Crystal; Symmetry; System; Method; Remark; Calculated direct gap E_g,dir [eV]; experiment
PNbS₄; Cm, No. 8; -; DFT (PBEsol); -; 0.716; -
TaNbO₅; Pm, No. 6; -; DFT (PBEsol); -; 2.446; -
B2 RbF; -; -; B3LYP; -; 8.219; RbF (NaCl structure, Fm-3m): band gap = 10.35 eV
Cs₅RbBr₆; P2/m, No. 10; [100] axis strained uniaxially by -2.4%; PW91; -; 4.400; -
ordered Cs₀.₅Rb₁.₅Se₃; Cm, No. 8; -; RPBE; -; 0.936; -
LaTaO4; Cmc21; +1.5% biaxial strain in the (001) plane; HSE06@PBE; -; 5.235; -
1T-HfSe2; P-3m1; -0.8% uniaxial strain along [11-20]; HSE06@PBE; -; 2.150; unstrained HfSe2 (1T, P-3m1): smallest direct gap = 2.02 eV (reflectivity)
ordered YSc₀.₅Al₀.₅N₂; R3̄m, No. 166; (101̄0) biaxial strain, ε = +1%; DFT-LDA; doubtful: the gap is so narrow that the bands may be crossed or inverted; 1.120; -
coesite (SiO2); C2/c; -; HSE06@PBE; -; 7.778; SiO2 (P42/mnm): optical gap = 8.75 eV (single crystal, 290 K, optical absorption threshold)
GeSi7C8; P3m1; -; HSE06@PBE; -; 4.386; -
In₃Ga₂AlP₆; C222, No. 21; -; HSE06+D3(BJ)-ATM; -; 2.075; -
monoclinic InSe; -; -; vdW-DF-cx; -; 1.052; InSe (layered): smallest direct gap = 1.42 eV (optical)
demicheleite-(Cl) (BiSCl); Pnma; +0.5% biaxial strain in the (001) plane; PBE0@PBE; -; 3.253; unstrained BiSCl (SbSI type, Pnma): band gap = 1.89 eV
HgSiNP; P3m1, No. 156; -; DFT (PBE); doubtful: the gap is so narrow that the bands may be crossed or inverted; 0.070; -
NaAgO; F-43m; -; PBE0; -; 0.845; -
cubic Rb₂SnBr₆; -; (110) biaxial strain, ε = -1.5%; WC; -; 1.002; -
GaB₂N₂As; Cm, No. 8; (001) biaxial strain, ε = +2.4%; PBE0@PBE; -; 2.513; -
PbSnSSe; Pm; -2% biaxial strain in the (001) plane; GW (G0W0 from PBE); -; 0.938; -
Ta3NbO10; Pm; -1% biaxial strain in the (001) plane; DFT (PBE); -; 2.657; -
In₂AlPAs₂; Cm, No. 8; 1.5 GPa; DFT-LDA; -; 0.780; -
half-Heusler TiPtSn; F-43m; -3% biaxial strain in the (001) plane; HSE06 hybrid DFT; -; 2.135; -
ordered MgS₀.₈₇₅Se₀.₁₂₅; P3m1, No. 156; -; r2SCAN meta-GGA; -; 3.246; -
fluorite TiO₂; -; -; HSE06 hybrid DFT; -; 3.372; TiO2 (anatase, I41/amd): smallest direct gap = 3.98 eV (experiment quoted from earlier work)
InAlGa2P4; Cm; -; r2SCAN meta-GGA; -; 1.604; -